Calculated properties

Compound & Space group & System & experimental value & Theory & Result \\
\hline
ruthenium platinum nickel germanide (Ru3PtNi3Ge4) & P3m1 & - & - & RPBE & density of states within about 0.4 eV of the Fermi level 0.716 states/eV per atom \\
MoSSe & - & atomically thin sheet, -1.5% uniaxial strain in its plane, at right angles to a shortest lattice vector & - & GFN1-xTB (tight binding) & calculated band gap 1.3 eV \\
potassium iodide (KI) & Pm-3m & +2.4% biaxial strain in the (110) plane & - & rSCAN & hole mass (harmonic mean over directions) 0.861 m_e \\
cesium indium molybdenum sulfide (CsInMoS4) & F-43m & - & - & HSEsol & calculated smallest direct gap 1.844 eV \\
hcp metallic silver & - & -1.5% biaxial strain in the (11-20) plane & unstrained Ag (P63/mmc): volume 17.81 Å³/atom (diffraction) & GGA-PBEsol & volume 16 Å³ per atom \\
Cu2In2SSe3 & C2 & +4.5% biaxial strain in the (100) plane, other dimensions held & - & PET-MAD-S 1.6 (machine-learned potential) & energy relative to the unstrained cell 34.72 meV/atom; mean in-plane stress, positive in tension 4.742 GPa \\
barium yttrium tantalate (Ba2YTaO6) & P4/mmm & +1% uniaxial strain along [110] & unstrained Ba2YTaO6 (Fm-3m): band gap 4.6 eV (powder, diffuse reflectance) & HSE06@PBE & calculated smallest direct gap 4.317 eV \\
hafnium germanate (HfGeO4) & I4_1md & - & - & MACE-MPA-0 (machine-learned potential) & lowest optical phonon at the zone centre (negative if imaginary) 86.17 cm⁻¹ \\
cadmium manganese sulfide (Cd2MnS3) & Imm2 & +1.5% uniaxial strain along [010] & - & GGA-PBEsol & lattice constant a 4.053 Å; lattice constant b 12.28 Å; lattice constant c 5.631 Å; density 4.457 g/cm³; mean distance to the nearest neighbour 2.427 Å; shortest distance from S to its first shell of neighbours 2.375 Å \\
Al2SiO5 & Pnnm & -0.75% biaxial strain in the (001) plane & - & MACE-MPA-0 (machine-learned potential) & energy relative to the unstrained cell 0.983 meV/atom; mean in-plane stress, positive in tension -1.915 GPa \\
Ag-Au-Sn compound AgAuSn & I4/mmm & +1.5% uniaxial strain along [110] & - & MACE-MPA-0 (machine-learned potential) & volume 21 Å³ per atom \\
Sn2SSe & R-3m & - & - & PET-MAD-S 1.6 (machine-learned potential) & volume 26 Å³ per atom \\